Computed values

AlBN2 in R3m, no. 160, -0.75% strain applied along the [0001] axis
functional: DFT-r2SCAN
lowest Γ-point phonon frequency excluding acoustic modes (imaginary reported as negative): 167.5 cm^-1
average κL at 300 K: 33.01 W/(m·K)
κph(300 K) perpendicular to the c axis: 33.65 W/(m·K)
average κL at 300 K (isotopically pure): 33.55 W/(m·K)

anticotunnite lithia
functional: DFT-PBEsol
lowest Γ-point phonon frequency excluding acoustic modes (imaginary reported as negative): 161.1 cm^-1

SnGeSe4 in Cmmm
functional: DFT (LDA)
lowest Γ-point phonon frequency excluding acoustic modes (imaginary reported as negative): -83.02 cm^-1

C2Si3 in Cm, no. 8, ε_biax = +0.8% in the (001) plane
functional: PET-OMAD-S (machine-learned potential)
lowest Γ-point phonon frequency excluding acoustic modes (imaginary reported as negative): 155.6 cm^-1

copper aluminium diselenide in Pm, no. 6, 0.5 GPa
functional: r²SCAN+D3(BJ)
lowest Γ-point phonon frequency excluding acoustic modes (imaginary reported as negative): 53.76 cm^-1

ordered PbSe0.5Te0.5 in R-3m, no. 166
functional: GFN1-xTB (tight binding)
lowest Γ-point phonon frequency excluding acoustic modes (imaginary reported as negative): -44.89 cm^-1

CuOSc2 in R3m, no. 160
functional: SevenNet-0 (machine-learned potential)
lowest Γ-point phonon frequency excluding acoustic modes (imaginary reported as negative): 123.5 cm^-1

Al6CuRh in Cmmm, no. 65
functional: PET-OMAD-S (machine-learned potential)
lowest Γ-point phonon frequency excluding acoustic modes (imaginary reported as negative): 94.14 cm^-1

RbAu3Si in R3m
functional: DFT-PBEsol
lowest Γ-point phonon frequency excluding acoustic modes (imaginary reported as negative): 37.84 cm^-1

AgGaTe2 in I-42d, +2.4% shear strain between [100] and [001]
functional: DFT-PBEsol
lowest Γ-point phonon frequency excluding acoustic modes (imaginary reported as negative): 31.04 cm^-1

AgAuCu in Imm2, no. 44
functional: DFT-HSE06
lowest Γ-point phonon frequency excluding acoustic modes (imaginary reported as negative): 88.25 cm^-1

nickel monogermanide in Pmmn, no. 59
functional: PET-MAD-S 1.6 (machine-learned potential)
lowest Γ-point phonon frequency excluding acoustic modes (imaginary reported as negative): 77.72 cm^-1

SrCuO2 in Cmcm
functional: DFT-r2SCAN
lowest Γ-point phonon frequency excluding acoustic modes (imaginary reported as negative): 83.59 cm^-1

Mg2STe in R3m
functional: DFT-r2SCAN
lowest Γ-point phonon frequency excluding acoustic modes (imaginary reported as negative): 31.45 cm^-1

Al5Bi3InP3 in P3m1, no. 156
functional: DFT-PBEsol
lowest Γ-point phonon frequency excluding acoustic modes (imaginary reported as negative): 16.40 cm^-1

Al2C4Ti5V in P3m1, no. 156
functional: DFT-PBEsol
lowest Γ-point phonon frequency excluding acoustic modes (imaginary reported as negative): 78.76 cm^-1
ρph(300 K) in the ab plane: 24.41 uOhm cm
c-axis resistivity due to electron-phonon scattering at 300 K: 101.4 uOhm cm
e-ph coupling constant: 0.273
electron mean free path (EMFP) at 300 K: 8.893 nm

LiS8 in P-1, no. 2, 4.5 GPa
functional: rVV10
lowest Γ-point phonon frequency excluding acoustic modes (imaginary reported as negative): 54.65 cm^-1

aluminium antimonide in F-43m, no. 216, ε_biax = -3.6% in the (001) plane
functional: DFT-PBEsol
lowest Γ-point phonon frequency excluding acoustic modes (imaginary reported as negative): 320.9 cm^-1
average κL at 300 K: 35.51 W/(m·K)
κph(300 K) perpendicular to the c axis: 33.73 W/(m·K)
average κL at 300 K (isotopically pure): 36.33 W/(m·K)
expt.: unstrained AlSb (F-43m): thermal conductivity = 56 W/(m K) (300 K), thermal conductivity = 0.56 W/(cm K)

Al5W in R32, no. 155, +3.6% strain along [1-100], no Poisson relaxation
functional: DFT-PBEsol
lowest Γ-point phonon frequency excluding acoustic modes (imaginary reported as negative): 136.5 cm^-1

O9Sc4Sr3 in R-3, no. 148
functional: DFT-r2SCAN
lowest Γ-point phonon frequency excluding acoustic modes (imaginary reported as negative): -122.8 cm^-1

ordered Ba0.5Sr0.5AgP in P-3m1, no. 164, ε_biax = -2.4% in the (0001) plane
functional: DFT-PBEsol
lowest Γ-point phonon frequency excluding acoustic modes (imaginary reported as negative): 78.27 cm^-1

alpha-copper indium selenide, +2.4% (110) biaxial strain, out-of-plane dimension fixed
functional: DFT-PBEsol
lowest Γ-point phonon frequency excluding acoustic modes (imaginary reported as negative): 60.85 cm^-1

BBrMg2N2 in C2/c, no. 15
functional: DFT-PBEsol
lowest Γ-point phonon frequency excluding acoustic modes (imaginary reported as negative): 58.68 cm^-1

Mg5SSeTe3 in R3m, -0.8% uniaxial strain along [0001]
functional: DFT-r2SCAN
lowest Γ-point phonon frequency excluding acoustic modes (imaginary reported as negative): 29.44 cm^-1
average high-frequency dielectric constant: 4.669
orientationally averaged refractive index in the long-wavelength limit: 2.161
optical birefringence (extraordinary minus ordinary): -0.011